Computed values

MACE-MPA-0 (machine-learned potential) predicts that Ti2ZnGa3 (Cmmm) (-1% uniaxial strain along [100]) has an atomic volume of 15 Å3/atom.

revTPSS gives VSnPtS₆ (P3m1) a largest local magnetic moment (spin contribution) of 1.220 μ_B.

PET-MAD-S 1.6 (machine-learned potential) predicts that ordered Sr₂InAg₃Sn₁.₅Ge₂.₅ (Fmm2) has a softest optical mode frequency at q = 0 (negative if unstable) of 10.45 1/cm.

r2SCAN+SOC gives LuIrAl (P-62m) ((0001) plane strained biaxially by -3.6%) an atomic volume of 18 Å3/atom.

SOGGA11 predicts that TaCoPtAl₅ (Pmm2) has a formation energy of -0.5 eV/atom.

PBEsol gives IrGe (Pnma) (under an applied pressure of 6 GPa) an atomic volume of 15 Å3/atom. Experimentally, IrGe (Pnma) at ambient pressure has a volume of 15.37 Å³/atom (diffraction).

HSE06 predicts that RaCrS₂ (P4/nmm) ((001) plane strained biaxially by +3%) has a largest local magnetic moment (spin contribution) of 3.453 μ_B.

optB88-vdW gives infinite-layer SrCuO₂ (+0.75% axial strain in the [001] direction) a DOS near EF (about ±0.2 eV) of 0.173 states/eV per atom and a Fermi-surface average of vF of 6.938 10⁵ m/s.